Simulation summary

DFT-LDA gives D019 Fe₃Sn (space group P6₃/mmc) a V/N of 12.7 A^3/atom. As measured, it has a volume of 13.98 Å³/atom (diffraction). HSE12s predicts that tetragonal GeS₂ (space group P4₂/mnm) has a V/N of 20.0 A^3/atom. Measurements on GeS2 (I-42d) find a volume of 22.88 Å³/atom (diffraction). SevenNet-l3i5 (machine-learned potential) gives Mg2GaSi (space group Amm2) a V/N of 19.6 A^3/atom. r2SCAN+rVV10 predicts that orthorhombic Li₆ZrSn (space group Amm2) has a V/N of 19.6 A^3/atom. DFT-LDA predicts that rhombohedral ordered PbS₀.₅Se₀.₅ (space group R3̄m) has a V/N of 26.1 A^3/atom. DFT (r2SCAN) gives rhombohedral ordered PbS₀.₅Te₀.₅ (space group R3̄m) a V/N of 30.5 A^3/atom. r2SCAN+rVV10 gives fluorite-type NiSi₂ (+1.2% biaxial strain parallel to (111)) a V/N of 13.1 A^3/atom. When unstrained NiSi2 (Fm-3m) is measured, the volume is 13.17 Å³/atom (diffraction). DFT (PBEsol) predicts that Ga3AlSbAs3 (space group Pmm2) has a V/N of 24.2 A^3/atom. DFT (r2SCAN) predicts that InAlGaAs2Sb (space group Cm) has a V/N of 26.8 A^3/atom. DFT (r2SCAN) gives VWNbRu (space group F-43m) a V/N of 15.1 A^3/atom. DFT (r2SCAN) predicts that tetragonal LaSc₂Ga₃ (space group P4/mmm) (-0.8% biaxial strain parallel to (001)) has a V/N of 20.9 A^3/atom. DFT (r2SCAN) predicts that tetragonal MgZnSi₂N₄ (space group I4̄) has a V/N of 10.4 A^3/atom. DFT-LDA predicts that tetragonal ScNbMoGa (space group P4mm) has a V/N of 16.6 A^3/atom. MACE-MPA-0 (machine-learned potential) predicts that orthorhombic TaV₂Ir₃Rh₃Zn₃ (space group Imm2) has a V/N of 14.2 A^3/atom. PET-OMat-S (machine-learned potential) predicts that cubic Ir₂Au (space group Fd3̄m) has a V/N of 16.7 A^3/atom. rSCAN gives MgZnTe2 (space group Pmn21) a V/N of 31.1 A^3/atom.